{"compound": "Ba3SrTa2O9", "space_group": "P-3m1", "lab value": "Ba3SrTa2O9 (P63/mmc): volume = 16.34 Å³/atom (diffraction)", "method": "r2SCAN+rVV10", "volume [Å³/atom]": 15}
{"compound": "ReSTe", "space_group": "P-1, no. 2", "method": "PET-MAD-S 1.6+D3(BJ) (machine-learned potential)", "energy of formation [eV/atom]": -0.4}
{"compound": "LiNiSO4F", "space_group": "P-1", "system": "neutral O vacancy (site 1 of 4), 32-atom cell", "method": "RS-DDH", "calculated widest gap near the Fermi level [eV]": 5.733, "calculated gap between filled and empty levels [eV]": 5.733, "net spin moment of the cell [μB]": 0.000, "largest spin moment on one atom [μB]": 1.786}
{"compound": "CrNi₂₄Ge₁₁", "space_group": "P-62m, no. 189", "method": "r2SCAN meta-GGA", "density of states within about 0.4 eV of the Fermi level [states/eV per atom]": 0.606, "spin polarisation near the Fermi level [%]": 6.16, "largest spin moment on one atom [μB]": 3.009}
{"compound": "Cs2PbCl6", "space_group": "P-3m1", "system": "(10-10) surface, 12.6 Å film", "method": "HSE06 hybrid DFT", "electron affinity [eV]": 4.5}
{"compound": "Hf3In4", "space_group": "P4/mbm", "system": "(110) surface, 14.3 Å film", "method": "DFT-LDA", "work function [eV]": 4.4}
{"compound": "ordered Cd₀.₂₅Zn₀.₇₅S₀.₂₅Te₀.₇₅", "space_group": "Amm2, no. 38", "method": "r2SCAN meta-GGA", "mean electron mass [m_e]": 0.14}
{"compound": "Pd₃Se₄", "space_group": "C2/m, no. 12", "method": "r2SCAN meta-GGA", "mean distance from Pd to its 7 nearest neighbours [Å]": 2.644}
{"compound": "ScZrIn", "space_group": "I4mm", "system": "(100) surface, 8.2 Å film", "method": "HSE06 hybrid DFT", "density of states within about 0.2 eV of the Fermi level [states/eV per atom]": 0.724}
{"compound": "Sn₂F₃Cl", "space_group": "P2₁3, no. 198", "system": "neutral native Cl interstitial, 24-atom cell, from the pure elements", "method": "DFT-LDA", "remark": "doubtful: it includes the strain energy of another functional's geometry", "defect formation energy [eV]": -0.2}
{"compound": "CsCuBr3", "space_group": "I4/mmm", "system": "(100) surface, 3.7 Å film", "method": "r2SCAN+SOC", "remark": "doubtful: it includes the strain energy of another functional's geometry", "surface energy [J/m2]": 0.2}
{"compound": "SnSiO₃", "space_group": "R-3, no. 148", "method": "r2SCAN meta-GGA", "lattice constant a [Å]": 4.698, "lattice constant c [Å]": 22.34}
{"compound": "Cu₄Co₇Ru₃", "space_group": "P3m1, no. 156", "system": "Pd incorporated on the Cu sublattice (next to 3 Co, 6 Cu and 3 Ru), 8.33% Pd", "method": "DFT (PBEsol)", "density of states within about 0.4 eV of the Fermi level [states/eV per atom]": 0.957, "spin polarisation near the Fermi level [%]": -29.82, "net spin moment of the cell [μB]": 31.9, "largest spin moment on one atom [μB]": 1.688}
{"compound": "Nb₅TiC₃", "space_group": "R3, no. 146", "system": "neutral Ti monovacancy, 36-atom cell, from the pure elements", "method": "r2SCAN meta-GGA", "defect formation energy [eV]": 5.2}
{"compound": "In₂ZnLa₃(10-10) surface", "space_group": "P-3m1, no. 164", "system": "4.7 Å film", "method": "DFT (PBEsol)", "surface energy [J/m2]": 0.9}
{"compound": "MgCa₅S₆(010) surface", "space_group": "C2/m, no. 12", "system": "11.8 Å film", "method": "HSE12s", "electron affinity [eV]": 1.7}